First-principles data

Calculations on a 2D form of TaTeSe (on the lattice of MoTeSe) with LDA yield an electronic density of states near the Fermi level (within about 0.2 eV) of 0.998 states/eV per atom.

With PBEsol, we obtain for a 2D form of ordered W₀.₅Mo₀.₅Se₂ (+1.5% uniaxial strain along a shortest lattice vector) a reciprocal of the direction-averaged inverse hole effective mass of 0.523 mₑ, an energy difference ΔE with respect to the unstrained lattice of 2.382 meV/atom and a σ2D (uniaxial, tensile positive) of 1.646 N/m.

With PW91, we obtain for quartz (SiO₂) (space group P3₂21) (+1% uniaxial strain along [0001]) an electron effective mass m* of 0.51 mₑ. Measurements on SiO2 (amorphous) find an electron mass of 0.5 m_e (film, tunnelling effective mass, thermally grown thin oxide, Fowler-Nordheim tunnelling).

With PBEsol, we obtain for rock-salt AgCl (space group Fm-3m) (remark: without LO-TO splitting) a maximum zone-center phonon frequency (no LO-TO splitting) of 117 cm^-1. Measurements on it find a highest zone-centre phonon of 105 cm⁻¹ (290 K, far-infrared reflection).